Simulation summary

hybrid DFT (HSE06) predicts that MgZnCdHgSe4 (I-4) (remark: without LO-TO splitting) has a highest phonon wavenumber at q = 0 (without LO–TO splitting) of 272 cm⁻¹.
SOGGA11 predicts that Rh2RuCuSc8 (I4/mmm) has a formation energy per atom of -0.48 eV atom⁻¹.
rev-vdW-DF2 gives InTl2YCl6 (R3) (remark: doubtful: it relaxed to a cell whose proportions differ from the given one's by over 8%) a formation energy per atom of -1.65 eV atom⁻¹.
hybrid DFT (HSE06) gives Bi2AuK5 (R-3m) a volume per atom of 39.3 Å^3/atom.
DFT (LDA) gives RhTiGe (P-62m) a DOS within ~0.2 eV of EF of 0.960 states/eV per atom.
PET-OMAD-S (machine-learned potential) predicts that CuRuZr4 (Cmmm) (-1% biaxial strain parallel to (100)) has a wavenumber of the lowest-lying optical phonon at the Brillouin zone centre (negative if imaginary) of 82.64 cm⁻¹.
Experimentally, unstrained BaSi2 (P-3m1) has a volume of 25.20 Å³/atom (diffraction). hybrid DFT (HSE06) predicts that cubic BaSi2 (-1% biaxial strain parallel to (111)) has a volume per atom of 24.8 Å^3/atom.
DFT (r2SCAN) gives ordered Ga0.2In0.8P0.4As0.6 (I-4m2) a volume per atom of 26.2 Å^3/atom.
Measurements on ZrO2 (P21/c) at ambient pressure find a volume of 11.88 Å³/atom (diffraction). HSEsol predicts that rutile-type ZrO2 (at 4 gigapascals) has a volume per atom of 12.3 Å^3/atom.
PET-MAD-S 1.6 (machine-learned potential) gives RbClF6 (R-3m) a bulk modulus K of 20 GPa.
HISS+SOC gives HfPdNi2Ge2 (P4mm) a DOS within ~0.2 eV of EF of 0.636 states/eV per atom.
DFT-PBEsol predicts that GaNaAs (C2/m) (at 6 gigapascals) has a calculated energy gap of 0.37 eV.
DFT (LDA) gives AlAg (I41/amd) (fixed AgIn cell) a DOS within ~0.2 eV of EF of 0.388 states/eV per atom.
DFT (LDA) predicts that SnHgCs2S4 (C2) has a calculated lowest direct bandgap of 1.626 eV.
DFT-PBEsol gives Al5MoTi2 (Pmmm) (remark: without LO-TO splitting) a highest phonon wavenumber at q = 0 (without LO–TO splitting) of 369 cm⁻¹.
hybrid DFT (HSE06) gives PdV (Pmma) ([100] axis strained uniaxially by +0.75%) a volume per atom of 13.8 Å^3/atom.